MACE-MPA-0 (machine-learned potential) run on CuMg4O5 [No. 87] finished: atomic volume = 10 Å³/atom
r2SCAN run on SnZrRa2O6 [No. 225], neutral zirconium-site vacancy, 40 atoms/cell finished: theoretical energy of the lowest unoccupied state relative to the highest occupied state = 0.000 eV
rMS-RPBEl run on In4Pd5Pt4 [No. 2], tin on the indium site (site 2 of 2), 1 of 8 replaced finished: mean density of states in a window of roughly ±0.4 eV centred on E_F = 0.455 states/eV per atom
r²SCAN+SOC run on Ruddlesden-Popper SnBa2O4, strontium on the barium site, 1 of 10 replaced (remark: doubtful: it includes the strain energy of another functional's geometry) finished: substitution energy = 0.0 eV
PBEsol run on NbKO3 [No. 148] finished: atomic volume = 15 Å³/atom [measured: NbKO3 (P4mm): volume 12.98 Å³/atom (diffraction)]
PBEsol run on AuSnAs [P1], neutral As-on-Au antisite, 36-atom cell, from the pure elements finished: defect formation energy = 1.0 eV
r2SCAN run on AlHfC2 [No. 123] finished: unit-cell edge length a = 3.200 Å, unit cell dimension c = 4.457 Å
mBEEF run on Ga2PdRu(110) [No. 123], 10.8 Å thick film (remark: doubtful: it includes the strain energy of another functional's geometry) finished: γ_surf = 1.3 J/m^2
r2SCAN run on Mn2Sc2SiGe [No. 31] (remark: not the ground state) finished: mean density of states in a window of roughly ±0.4 eV centred on E_F = 0.667 states/eV per atom, DOS spin polarization near E_F = -29.42 %, largest atomic spin magnetic moment = 3.762 Bohr magnetons, ScMnSi–ScMnGe mixing energy (Pnma endmembers as reference) = 1.113 meV atom⁻¹
r²SCAN+SOC run on Nb4RhPt3 [P4/mmm], (110) surface, 7.9 Å film finished: mean density of states in a window of roughly ±0.2 eV centred on E_F = 1.045 states/eV per atom
r²SCAN+D3(BJ)-ATM run on Al2In2BAs5 [No. 160], neutral indium-site vacancy (site 1 of 2), 40 atoms/cell (remark: doubtful: the moment doesn't fit the electron count, so bands are partly filled on this k-mesh) finished: total magnetization of the cell = 0.632 Bohr magnetons, largest atomic spin magnetic moment = 0.096 Bohr magnetons
PBEsol run on CrSbSe(001) [No. 198], 6.3 Å thick film finished: magnetization M = 1.0 Bohr magnetons per atom
HSE06 run on TiMoNi4Si9 [Cm], neutral Ni vacancy (site 4 of 4), 45-atom cell, from the pure elements (remark: doubtful: it includes the strain energy of another functional's geometry) finished: defect formation energy = 2.5 eV
vdW-DF run on HgP2(001) [No. 96], 9.8 Å thick film finished: IP = 4.6 eV
SevenNet-0 (machine-learned potential) run on hexagonal VB2(10-11), 15.6 Å thick film finished: γ_surf = 1.9 J/m^2
HSE06 run on Ti5W3Si8 [No. 25], neutral titanium-site vacancy (site 3 of 3), 32 atoms/cell finished: mean density of states in a window of roughly ±0.4 eV centred on E_F = 0.388 states/eV per atom
HSE12 run on Co4AgSe8 [F-43m], (001) surface, 14.9 Å film finished: electron work function = 6.0 eV
PBEsol run on NiNb(110) [No. 123], 13.4 Å thick film finished: γ_surf = 2.5 J/m^2
PBEsol run on Ag3La5(110) [No. 123], 5.3 Å thick film finished: mean density of states in a window of roughly ±0.2 eV centred on E_F = 1.359 states/eV per atom
r2SCAN run on BaCa2Br6 [P-31m] finished: formation energy per atom = -2.5 eV per atom
MS1 run on AlIn4Ti5(101) [No. 123], 11.6 Å thick film finished: electron work function = 3.6 eV
LDA run on Mn2GeI6 [No. 162], 2D form, 2-layer slab (remark: not the ground state) finished: CBM depth below vacuum = 3.9 eV
HSEsol run on In6Cu7(10-11) [No. 166], 8.9 Å thick film (remark: doubtful: it includes the strain energy of another functional's geometry) finished: γ_surf = 0.8 J/m^2
r2SCAN run on SnSi7 [No. 11] finished: unit-cell edge length a = 6.857 Å, cell parameter along the b axis = 3.902 Å, unit cell dimension c = 13.15 Å, interaxial angle β in the conventional cell = 99.96 deg
optB86b-vdW+U+SOC run on CaCu3Ge4O12 [Im-3] finished: largest atomic spin magnetic moment = 0.723 Bohr magnetons, largest orbital moment magnitude on any atom = 0.152 Bohr magnetons [measured: ordered moment 1.1 μB (polycrystal, for Cu, 5 K, SQUID saturation magnetization per Cu)]
HSE06 run on CoZrGe(010) [No. 62], 3.9 Å thick film (remark: doubtful) finished: theoretical bandgap = 0.3 eV
MS-PBEl run on Ga8Al2AsPSb8 [Cm] (remark: doubtful: it includes the strain energy of another functional's geometry) finished: formation energy per atom = -0.2 eV per atom
M06 run on Ag2HgBr4 [Fmm2] finished: theoretical bandgap = 3.0 eV
r²SCAN+D3(BJ) run on AlSc6N7(001) [No. 12], 13.8 Å thick film finished: γ_surf = 2.4 J/m^2
r2SCAN run on Nb3Ti [No. 123], scandium on the niobium site (next to 4 Nb and 4 Ti), Sc doping level: 8.33% finished: mean density of states in a window of roughly ±0.4 eV centred on E_F = 1.417 states/eV per atom
HSE06 run on NiAg2Sr2O2Se2 [No. 139], neutral strontium interstitial, 36 atoms/cell (remark: doubtful: the run may have ended in a false, metastable or unconverged electronic or spin state) finished: total magnetization of the cell = 2 Bohr magnetons, largest atomic spin magnetic moment = 1.180 Bohr magnetons
r2SCAN run on Rh3Ti2Mg [No. 123], neutral magnesium-site vacancy, 24-atom supercell, elemental reference states finished: defect formation energy = 2.2 eV